Cs2ReF6 (P-3m1): theory against experiment

Lattice constant a: calculated: DFT (r2SCAN) 6.297 Å; DFT (PBEsol) 6.241 Å | expt.: 6.32 Å (trigonal)
Lattice constant c: calculated: DFT (r2SCAN) 4.94 Å; DFT (PBEsol) 4.969 Å | expt.: 4.99 Å (trigonal); 4.931 Å (single crystal, 100 K, single-crystal X-ray diffraction)